With r²SCAN, we obtain for Rb2HfIrO6 [Fm-3m] a largest atomic magnetic moment of 0.97 Bohr magnetons, a net magnetization of 0.00 T, a spin polarization ratio at the Fermi energy (absolute value) of 0.0 % and an E(lowest non-FM order) − E(FM) of -130.7 meV per magnetic atom.
With r²SCAN+rVV10, we obtain for Cs$_{3}$PS$_{3}$ [R3m, rhombohedral] an average volume per atom of 32.7 Å³ per atom.
Calculations on RbVF$_{3}$ [P6$_{3}$/mmc, hexagonal] with r²SCAN+U yield an average volume per atom of 15.5 Å³ per atom. When RbVF3 (Pm-3m) is measured, the volume is 14.63 Å³/atom (diffraction).
With r²SCAN+U, we obtain for Ba$_{2}$VSi$_{2}$O$_{7}$Br [P4bm, tetragonal] a formation enthalpy of -3.05 eV per atom.
Calculations on CsAl$_{2}$F$_{7}$ [P6/m, hexagonal] with r²SCAN+rVV10 yield an average volume per atom of 14.3 Å³ per atom.
With r²SCAN+rVV10, we obtain for hafnium pentatelluride (HfTe$_{5}$) [Cmcm, orthorhombic] an average volume per atom of 33.6 Å³ per atom. In experiments on it, the volume is 32.95 Å³/atom (diffraction).
With r²SCAN+D4, we obtain for (SCl$_{2}$)(POCl$_{3}$) [P2$_{1}$/m, monoclinic] a calculated density of 2.01 g cm⁻³.
With r²SCAN, we obtain for Ag$_{3}$VTe$_{4}$ [P$\bar{4}$3m, cubic] a calculated density of 5.60 g cm⁻³, an energy relative to the most stable decomposition products of 52 meV per atom and an atomization energy per atom of 3.00 eV per atom.
Calculations on Zr3Ni2Al9Si2 [I4/mmm] with r²SCAN yield an average volume per atom of 16.2 Å³ per atom.
Calculations on ScTi$_{3}$B$_{4}$N$_{2}$ [R$\bar{3}$m, rhombohedral] with PBE yield a formation enthalpy of -1.34 eV per atom.
With PBEsol+U+V, we obtain for Ni$_{2}$SnS$_{4}$ [Cmmm, orthorhombic] (element: Ni) an average U value from linear response theory of 6.96 eV, an average metal–ligand intersite Hubbard V from linear response of 0.46 eV and a d-state share of the valence band edge calculated with PBEsol+U+V of 5 %.
With r²SCAN, we obtain for PtCuAl [P2/m] a formation enthalpy of -0.65 eV per atom.
Calculations on BaGd$_{2}$Se$_{4}$ [Fd$\bar{3}$m, cubic] with r²SCAN yield a calculated min. direct gap of 2.56 eV.
Calculations on cesium fluoborate (CsBF$_{4}$) [F$\bar{4}$3m, cubic] with PBE yield a net magnetization of 0.00 Bohr magnetons per atom.
With r²SCAN, we obtain for PrZn$_{3}$As$_{3}$ [P6$_{3}$/mmc, hexagonal] (remark: 4f moments left out) a net magnetization of 0.00 Bohr magnetons per atom.
With r²SCAN+rVV10, we obtain for Sr(OH)$_{2}$·2H$_{2}$O [C2, monoclinic] an average volume per atom of 9.0 Å³ per atom.
Calculations on GdNi$_{4}$Sn [F$\bar{4}$3m, cubic] with r²SCAN yield an average volume per atom of 14.4 Å³ per atom.
With r²SCAN+rVV10, we obtain for Pb$_{3}$Nb$_{4}$O$_{13}$ [R3m, rhombohedral] a calculated density of 6.75 g cm⁻³, an energy relative to the most stable decomposition products of 17 meV per atom and an atomization energy per atom of 6.18 eV per atom.
Calculations on Y$_{2}$BiSb [R$\bar{3}$m, rhombohedral] with r²SCAN yield a net magnetization of 0.00 Bohr magnetons per atom.
Calculations on CaHf$_{3}$Se$_{6}$Cl$_{2}$ [R$\bar{3}$m, rhombohedral] with r²SCAN yield a calculated density of 5.70 g cm⁻³, an energy relative to the most stable decomposition products of 22 meV per atom and an atomization energy per atom of 5.07 eV per atom.
Calculations on Cu$_{3}$Si$_{2}$Te$_{2}$O$_{13}$ [P2/m, monoclinic] with r²SCAN+D4 (remark: the magnetic order is undecided) yield a largest atomic magnetic moment of 0.69 Bohr magnetons, a net magnetization of 0.00 T and an E(lowest non-FM order) − E(FM) of -10 meV per magnetic atom.
Calculations on Sc$_{6}$TiIn [P$\bar{6}$m2, hexagonal] with PBE yield an average volume per atom of 23.1 Å³ per atom.
Calculations on Ti$_{2}$IrSi$_{2}$ [C2/m, monoclinic] with r²SCAN yield an average volume per atom of 14.9 Å³ per atom.
Calculations on LiEuAlF$_{6}$ [F$\bar{4}$3m, cubic] with HSE06 yield a HSE06 band gap of 4.51 eV.
With r²SCAN+D4, we obtain for P$_{4}$S$_{16}$ [P$\bar{1}$, triclinic] a calculated density of 2.01 g cm⁻³.
With r²SCAN+rVV10, we obtain for MnFe$_{2}$S$_{4}$ [I$\bar{4}$2m, tetragonal] a calculated density of 3.42 g cm⁻³, an energy relative to the most stable decomposition products of 74 meV per atom and an atomization energy per atom of 4.30 eV per atom.
Calculations on MnCoRhGe [F$\bar{4}$3m, cubic] with r²SCAN yield an average volume per atom of 12.8 Å³ per atom.
Calculations on ErBi2O4Br [P4/mmm] with r²SCAN+rVV10 yield a calculated density of 8.94 g cm⁻³ and an energy relative to the most stable decomposition products of -73 meV per atom.
Calculations on Rb$_{2}$AgAs$_{7}$ [R3, rhombohedral] with HSEsol yield a formation enthalpy of -0.22 eV per atom.
Calculations on Pt2GaBr7 [C2/m] with r²SCAN+rVV10 yield a net magnetization of 0.00 Bohr magnetons per atom.
With r²SCAN+rVV10, we obtain for Cs$_{2}$Ca$_{2}$BrCl$_{5}$ [P4/m, tetragonal] a formation enthalpy of -2.61 eV per atom.
With r²SCAN, we obtain for high-temperature cubic rubidium perchlorate a calculated density of 2.78 g cm⁻³, an energy relative to the most stable decomposition products of 71 meV per atom and an atomization energy per atom of 2.89 eV per atom. As measured, RbClO4 (orthorhombic, Pnma) has a density of 3.014 g/cm³ (single crystal).